Computed values

With DFT (LDA), we obtain for h-BN-like bulk GaN (layers kept flat) with 12.5% of the cations replaced by Be and 4.17% of the N atoms removed for charge compensation (stress-free, one quasi-random Ga42Be6N46 cell) (remark: not checked against measurements) an a lattice parameter of 3.255 Å and a c-axis lattice constant of 4.626 Å.
Calculations on rock salt ZnO with Mg on 4.17% of the cation sites (stress-free, one quasi-random Zn46Mg2O48 cell) with DFT (LDA) (remark: not checked against measurements) yield an a lattice parameter of 4.210 Å.
Calculations on w-Al0.75Sc0.25N:Ga with Ga at 8.33% of cation sites ((0001) film at +2% biaxial strain, one quasi-random Al32Sc12Ga4N48 cell) with r²SCAN+rVV10 (remark: not checked against measurements) yield an a lattice parameter of 3.288 Å and a c-axis lattice constant of 4.919 Å.
Calculations on wurtzite AlN with Y on 8.33% of the cation sites ((0001) film at 0% biaxial strain, one quasi-random Al44Y4N48 cell) with r²SCAN+rVV10 (remark: not checked against measurements) yield an a lattice parameter of 3.166 Å and a c-axis lattice constant of 5.020 Å.
Calculations on Pca2₁ HfO2 with Y on 6.25% and Ta on 6.25% of the cation sites ((001) film at 0% biaxial strain, one quasi-random Hf28Y2Ta2O64 cell) with r²SCAN+rVV10 (remark: not checked against measurements) yield an a lattice parameter of 5.239 Å, a b-axis lattice constant of 5.030 Å and a c-axis lattice constant of 5.056 Å.
With r²SCAN+rVV10, we obtain for polar orthorhombic (Pca21) HfO2 with Y on 6.25% of the cation sites and compensating vacancies on 1.56% of the O sites, with the dopants filling adjacent cation planes in turn, normal to the polar phase's c axis (stress-free, Hf30Y2O63 cell) (remark: not checked against measurements) an a lattice parameter of 5.240 Å, a b-axis lattice constant of 5.037 Å and a c-axis lattice constant of 5.069 Å.
Calculations on NaCl-type AlN with 12.5% Mg and 12.5% Sn substitution on the cation sublattice (stress-free, one quasi-random Al36Mg6Sn6N48 cell) with DFT (LDA) (remark: not checked against measurements) yield an a lattice parameter of 4.126 Å.
With DFT (LDA), we obtain for La/W co-substituted rutile TiO2 (2 La and 1 W per 8 f.u., each replacing one Ti) (lowest arrangement found, stress-free, space group P1, the ideal rutile cell's axes a ≤ b) (remark: not checked against measurements; the rutile cell is partly reconstructed) a unit cell parameter a of 4.937 Å, a b-axis length of 4.956 Å, a c lattice parameter of 3.230 Å, a formula-unit volume of 38.25 Å3 and a largest deviation of α, β or γ from 90° of 10.5 °.
Calculations on layered hexagonal (held flat) GaN with As on 8.33% of the anion sites (stress-free, Ga48N44As4 cell) with DFT (LDA) (remark: not checked against measurements) yield an a lattice parameter of 3.324 Å and a c-axis lattice constant of 4.942 Å.
Calculations on NaCl-type ZnO with 4.17% Na and 4.17% Sc substitution on the cation sublattice (stress-free, one quasi-random Zn44Na2Sc2O48 cell) with DFT-PBEsol (remark: not checked against measurements) yield an a lattice parameter of 4.282 Å.
With DFT-r2SCAN, we obtain for HfWSi [Pnma, orthorhombic] (axes b < a < c) a unit-cell parameter a of 6.905 Å, a cell length b of 3.502 Å and a c lattice constant of 8.158 Å.
Calculations on hexagonal AlN (layered, sheets fixed flat) with an average Sc cation-site occupancy of 16.7% and the dopants limited to every second layer perpendicular to c (stress-free, Al40Sc8N48 cell) with DFT-r2SCAN yield an a lattice parameter of 3.365 Å and a c-axis lattice constant of 4.219 Å.
With DFT-PBEsol, we obtain for AlN (wurtzite), Sr content 4.17% and Zr content 4.17% of cation sites (stress-free, one quasi-random Al44Sr2Zr2N48 cell) (remark: not checked against measurements) an a lattice parameter of 3.170 Å and a c-axis lattice constant of 5.030 Å.
Calculations on wurtzite AlN with Li on 8.33% of the cation sites and P on 8.33% of the cation sites (stress-free, one quasi-random Al40Li4P4N48 cell) with DFT-HSE06 (remark: not checked against measurements) yield an a lattice parameter of 3.101 Å and a c-axis lattice constant of 4.949 Å.
With DFT-r2SCAN, we obtain for wurtzite Al0.67Sc0.33N with La on 16.7% of the cation sites ((0001) film at +3% biaxial strain, one quasi-random Al24Sc16La8N48 cell) (remark: not checked against measurements) an a lattice parameter of 3.526 Å and a c-axis lattice constant of 4.993 Å.
In experiments on Sc3RhC4 (Immm), a = 3.368, b = 4.476, c = 12.26 Å (diffraction, on the paper's own axes). Calculations on Sc3RhC4 [Immm, orthorhombic] (axes a < b < c) with DFT-r2SCAN (remark: the lattice has imaginary phonons at 295 K in one or more functionals) yield a unit-cell parameter a of 3.397 Å, a cell length b of 4.469 Å and a c lattice constant of 12.211 Å.
With r²SCAN+rVV10, we obtain for zinc blende Al0.75Sc0.25N with B on 2.08% of the cation sites (stress-free, one quasi-random Al35Sc12BN48 cell) (remark: not checked against measurements) an a lattice parameter of 4.474 Å.
Calculations on GaN (wurtzite), Mg content 8.33% and Ti content 8.33% of cation sites ((0001) film at +2% biaxial strain, one quasi-random Ga40Mg4Ti4N48 cell) with DFT-PBEsol (remark: not checked against measurements) yield an a lattice parameter of 3.273 Å and a c-axis lattice constant of 5.118 Å.
Calculations on ferroelectric orthorhombic (Pca2_1) HfO2 with 3.12% uncompensated oxygen vacancies (per O site) ((111) film at -2% biaxial strain, Hf32O62 cell) with DFT-r2SCAN (remark: not checked against measurements) yield an a lattice parameter of 5.194 Å, a b-axis lattice constant of 4.989 Å and a c-axis lattice constant of 5.008 Å.
Calculations on Sm-type Li with DFT-PBEsol yield a unit-cell parameter a referred to hexagonal axes of 3.057 Å and a lattice parameter c (hexagonal setting) of 22.479 Å.
Calculations on a 180° domain wall on the (010) plane of Pca2_1 Hf0.964Y0.018Nb0.018O2 (with the tetragonal pattern reversed and the polar layers in register, which is locally Pbca, one random arrangement of 168 sites) with r²SCAN+rVV10 yield a unit-cell edge a of a single domain of 5.234 Å, a lattice constant b (of a single domain) of 5.023 Å and a c-axis lattice parameter (single domain) of 5.048 Å.
With DFT-HSE06, we obtain for w-AlN:Er with Er at 25% of cation sites (stress-free, one quasi-random Al36Er12N48 cell) (remark: not checked against measurements) an a lattice parameter of 3.280 Å and a c-axis lattice constant of 5.109 Å.
With DFT-PBEsol, we obtain for wurtzite Al0.67Sc0.33N with 2.08% Be on the cation sublattice and 2.08% O on the anion sublattice (stress-free, one quasi-random Al31Sc16BeN47O cell) (remark: not checked against measurements) an a lattice parameter of 3.267 Å and a c-axis lattice constant of 4.963 Å.
With r²SCAN+rVV10, we obtain for rock salt GaN with Mg on 8.33% of the cation sites and O on 8.33% of the anion sites (stress-free, one quasi-random Ga44Mg4N44O4 cell) (remark: not checked against measurements) an a lattice parameter of 4.216 Å.
In the lab, ScAl (Pm-3m) shows a = 3.388 Å. Calculations on B2 ScAl with RPBE yield a unit-cell parameter a of 3.4108 Å.
Calculations on Sn-substituted perovskite BaTiO3 (5 Sn on Ti sites per 8 formula units) (one quasi-random cell, stress-free, space group Amm2, pseudocubic axes a ≤ b ≤ c) with DFT (LDA) (remark: not checked against measurements) yield a unit cell parameter a of 4.019 Å, a b-axis length of 4.047 Å, a c lattice parameter of 4.047 Å, a formula-unit volume of 65.81 Å3 and an average cation–anion–cation bond angle between linked octahedra of 177.4 °.
Experimentally, SrSi (Cmcm) has a = 4.83, b = 11.33, c = 4.04 Å (diffraction, on the paper's own axes). With DFT-r2SCAN, we obtain for CrB-type SrSi (axes c < a < b) a unit-cell parameter a of 4.823 Å, a cell length b of 11.325 Å and a c lattice constant of 4.053 Å.
Calculations on Pca2_1 ZrO2:(La,Ti) with 12.5% La and 6.25% Ti on the cation sublattice and 3.12% charge-compensating V_O on the O sublattice (stress-free, one quasi-random Zr26La4Ti2O62 cell) with DFT-HSE06 (remark: not checked against measurements; the polar phase is strongly distorted) yield an a lattice parameter of 5.260 Å, a b-axis lattice constant of 5.146 Å and a c-axis lattice constant of 5.157 Å.
Calculations on h-BN-like bulk Al0.75Sc0.25N (layers kept flat) with 12.5% of the cations replaced by Zn and 4.17% of the N atoms removed for charge compensation (stress-free, one quasi-random Al30Sc12Zn6N46 cell) with DFT (LDA) (remark: not checked against measurements) yield an a lattice parameter of 3.397 Å and a c-axis lattice constant of 4.239 Å.
Calculations on perovskite-type SrTiO3 co-doped on the O sublattice with 1 N and 1 F per 4 formula units (lowest arrangement found, stress-free, space group Pm, pseudocubic axes a ≤ b ≤ c) with DFT (LDA) (remark: not checked against measurements; functionals give different space groups) yield a unit cell parameter a of 3.839 Å, a b-axis length of 3.862 Å, a c lattice parameter of 3.917 Å, a formula-unit volume of 58.08 Å3 and an average cation–anion–cation bond angle between linked octahedra of 168.4 °.
With r²SCAN+rVV10, we obtain for w-AlN:La with La at 33.3% of cation sites ((0001) film at +2% biaxial strain, one quasi-random Al32La16N48 cell) (remark: not checked against measurements) an a lattice parameter of 3.445 Å and a c-axis lattice constant of 5.310 Å.
With DFT-r2SCAN, we obtain for rock salt GaN with Be on 2.08% of the cation sites and O on 2.08% of the anion sites (stress-free, one quasi-random Ga47BeN47O cell) (remark: not checked against measurements) an a lattice parameter of 4.216 Å.